Formula, Space group, Case, Theory, Remark, Highest Γ-point phonon frequency [1/cm], expt.
GeBiInTe₄, P2, -, PET-OMAD-S (machine-learned potential), without LO-TO splitting, 165, -
Sn₃SeTe₂, P3̄m1, -, PET-OMAD-S (machine-learned potential), without LO-TO splitting, 136, -
hexagonal Na₃Sb, P6₃/mmc, -1.2% isotropic strain within the (112̄0) plane, SevenNet-l3i5 (machine-learned potential), without LO-TO splitting, 191, -
YAu₂, I4/mmm, lattice fixed to that of ScAu₂, PET-OMat-S (machine-learned potential), without LO-TO splitting, 205, -
layered LiCoO2, R-3m, +1% uniaxial strain along [0001], GGA-PBE, without LO-TO splitting, 566, "unstrained LiCoO2 (R-3m): highest zone-centre phonon 594 cm⁻¹ (powder, Raman mapping)"
KNaH2, P4/mmm, +1.5% shear strain between [110] and [001], DFT-LDA, without LO-TO splitting, 856, -
ordered Ga₀.₂₅Al₀.₇₅N, P4̄3m, -, SevenNet-l3i5 (machine-learned potential), without LO-TO splitting, 713, -
V3Zn, Pmm2, -, GGA-PBEsol, without LO-TO splitting, 279, -
ordered InSe₀.₅S₀.₅, P6̄m2, -, PBE+D3(BJ), without LO-TO splitting, 272, -
γ-InSe, -, -, PBE+D3(BJ), without LO-TO splitting, 222, "highest zone-centre phonon 225 cm⁻¹ (γ (3R), single crystal, A1 nonpolar mode, Raman scattering)"
LaCuOSe, P4/nmm, -, GGA-PBEsol, without LO-TO splitting, 437, -
Hf2TiP2O, I4/mmm, -, SevenNet-0 (machine-learned potential), without LO-TO splitting, 537, -
ordered HgS₀.₈Se₀.₂, I4̄m2, -, Stillinger-Weber (force field), without LO-TO splitting, 347, -
ordered PbHf₀.₅Zr₀.₅O₃, P4/mmm, P = 4 GPa, DFT-LDA, without LO-TO splitting, 817, -
Zn2TiGeO6, R3, -, GGA-PBE, without LO-TO splitting, 658, -
BaPbZr2S6, P4/mmm, -, MACE-MPA-0 (machine-learned potential), without LO-TO splitting, 392, -
ZrIr₆Ge₃Si₃, P6̄m2, -, PET-OMat-S (machine-learned potential), without LO-TO splitting, 411, -
Ga2PAs, P3m1, -, PET-OMAD-S (machine-learned potential), without LO-TO splitting, 337, -
alpha-Si3N4, P31c, "-3.6% biaxial strain in the (0001) plane, other dimensions held", GGA-PBEsol, without LO-TO splitting, 1100, "unstrained Si3N4 (P31c): highest zone-centre phonon 1034 cm⁻¹ (powder, Raman spectroscopy at room temperature)"
NaCuNb2O6, R3, -, SevenNet-l3i5 (machine-learned potential), without LO-TO splitting, 827, -
TaCo₄Ni₃Si₄, Pm, -, PET-OMat-S (machine-learned potential), without LO-TO splitting, 434, -
HfMoTi₂O₈, Cmm2, -, SevenNet-0 (machine-learned potential), without LO-TO splitting, 732, -
HfSi₅Ge₆, C2, -, SevenNet-l3i5 (machine-learned potential), without LO-TO splitting, 361, -
LuBi2N3, Immm, -, MACE-MPA-0 (machine-learned potential), without LO-TO splitting, 416, -
MoAg, Cmmm, -2% isotropic strain within the (100) plane, GGA-PBE, without LO-TO splitting, 203, -
cubic BaTiO₃, Pm3̄m, -, r2SCAN meta-GGA, without LO-TO splitting, 472, "BaTiO3 (tetragonal perovskite, P4mm): highest zone-centre phonon 520 cm⁻¹ (powder, 300 K, Raman spectroscopy)"
AuGaAl, F4̄3m, -, SevenNet-l3i5 (machine-learned potential), without LO-TO splitting, 175, -
Mg₃SbBi, P3m1, +1.6% isotropic strain within the (0001) plane, r2SCAN meta-GGA, without LO-TO splitting, 241, -
Cu₂ZnSnO₄, P3̄m1, -, rigid-ion Morse (force field), without LO-TO splitting, 1012, -
MgLi₂, Fd3̄m, -, DFT-LDA, without LO-TO splitting, 546, -
MgGeN2, P3m1, at 6 GPa, GGA-PBEsol, without LO-TO splitting, 843, -
fluorite-type CoSi₂, Fm3̄m, "+2.4% equibiaxial strain in (001), other strain components zero", GGA-PBE, without LO-TO splitting, 308, -